First-principles data

- GeSiSe₄ [I4̄]: DFT-r2SCAN modulus of elasticity in shear 3 GPa, Young's modulus (Y) 7 GPa
- tetragonal Pt₂Si, Bᵢ defect: DFT-r2SCAN B binding energy (one added atom) -2.62 eV, relaxation volume of one B interstitial 19.0 Å^3, change in total magnetic moment of the cell on adding one B atom 0.00 μB
- Sb2O5 [C2/c]: r²SCAN+rVV10 computed smallest direct gap 1.46 eV
- BiFeO3 [Pcca]: DFT-HSE06 maximum local magnetic moment 3.78 μB, volume magnetization μ_0M 0.00 T, min(E_non-FM) − E_FM -173 meV per magnetic atom; vs observed: BiFeO3 (rhombohedral R3c): saturation magnetisation = 0.0149 T (film, 298 K, weak ferromagnetism, maximum field 30 kOe, substrate contribution subtracted, magnetic hysteresis loop); BiFeO3 (R3c): ordered moment = 3.9 μB (for Fe, give or take 0.2, including the spin that spreads onto neighbouring oxygen, at 5 K, by inelastic neutron scattering, on a single crystal)
- GdZn8In14AlSn8Sb32 [P-4]: r²SCAN+rVV10 ρ_calc 5.64 g/cm3, energy relative to competing phases 39 meV/atom, cohesive energy per atom 2.89 eV/atom
- AcGe₂ [P6/mmm]: r²SCAN+rVV10 atomic volume 26 Å³ per atom
- BaF₂ [P4/nmm]: DFT-r2SCAN net spin moment 0.0 μB per atom
- β-Li2TiO3 [C2/c]: DFT-r2SCAN ρ_calc 3.46 g/cm3, energy relative to competing phases -56 meV/atom, cohesive energy per atom 5.60 eV/atom; vs observed: density = 3.42 g/cm³
- Ti10Hg7N6 [P63/mmc]: DFT-r2SCAN degree of elongation of the equilibrium particle shape 1, equilibrium crystal shape (ECS) flatness 1.68, relative area of the most exposed facet family in the Wulff construction 38 %, area-weighted mean surface energy from the Wulff construction 1.35 J m⁻², energy of formation of a 5 nm nanocrystal -0.952 eV/atom, particle sphericity from the Wulff construction 0.88
- Ge15TeO32 [C2]: r²SCANh net spin moment 0.0 μB per atom
- SmHfTaO₆ [P2₁2₁2₁]: DFT-HSE06 ρ_calc 8.72 g/cm3, energy relative to competing phases 14 meV/atom
- CaLaN3 [Cm]: DFT-r2SCAN modulus of elasticity in shear 48 GPa, Young's modulus (Y) 123 GPa
- Al3Si2As3 [Pmn21]: DFT-r2SCAN atomic volume 22 Å³ per atom
- Ru₂ZnSn(111) surface [Fm3̄m]: DFT-PBEsol specific surface energy 2.1 J m⁻²
- K3NaFe2O8 [C2/c]: DFT-r2SCAN modulus of elasticity in shear 21 GPa, Young's modulus (Y) 52 GPa
- ZnBeO₂ [Pmc2₁]: G0W0 with spin-orbit coupling computed band gap 5.3 eV
- KBa7Sc4Nb4O24 [P-43m], neutral O vacancy: DFT-PBEsol vacancy-induced change in total magnetic moment 0.00 μB
- CsSc10Hf4Te24 [C2/m]: DFT-PBEsol net spin moment 0.0 μB per atom
- TaW₂Co₂NiB₃(120) surface [Pnma], non-spin-polarized: DFT-r2SCAN specific surface energy 3.5 J m⁻²
- Cs₄KVWO₄F₈ [Pmm2]: DFT-r2SCAN modulus of elasticity in shear 12 GPa, Young's modulus (Y) 32 GPa
- Al₂Si₂O₇ [P1̄]: DFT-r2SCAN modulus of elasticity in shear 169 GPa, Young's modulus (Y) 418 GPa
- alpha-As₄S₄: optB86b-vdW atomic volume 25 Å³ per atom; vs observed: volume = 24.99 Å³/atom (293 K, diffraction)
- CaBe₂Te₂ [R3̄m]: r²SCAN+rVV10 bulk modulus B_0 42 GPa
- La₂BC(201) surface [C2/m]: DFT-r2SCAN vacuum work function 2.7 eV
- RhSnF₇ [Pnna]: DFT-r2SCAN atomic volume 15 Å³ per atom
- Ba₂₄LaO₂₅ [R3̄m]: DFT-r2SCAN E_form -2.8 eV/atom
- Na₃W₁₀Si₁₆ [I4/mmm]: r²SCAN+rVV10 ρ_calc 8.84 g/cm3, energy relative to competing phases 73 meV/atom, cohesive energy per atom 5.87 eV/atom, N(E_F) 0.23 per eV per atom
- GaHf6N3 [P21/m], (100) surface: DFT-r2SCAN specific surface energy 1.8 J m⁻²
- Zr₃N₄ [Fd3̄m]: DD-r²SCANH with spin-orbit coupling minimum direct energy gap less the fundamental gap with the dielectric-dependent hybrid DD-r²SCANH 0.18 eV
- BaTeCl [Cmce]: r²SCAN+rVV10 modulus of elasticity in shear 14 GPa, Young's modulus (Y) 38 GPa
- In15RhO24 [C2]: DFT-HSE06 atomic volume 13 Å³ per atom
- Zr3P2S2 [Cmmm]: DFT-r2SCAN E_form -1.6 eV/atom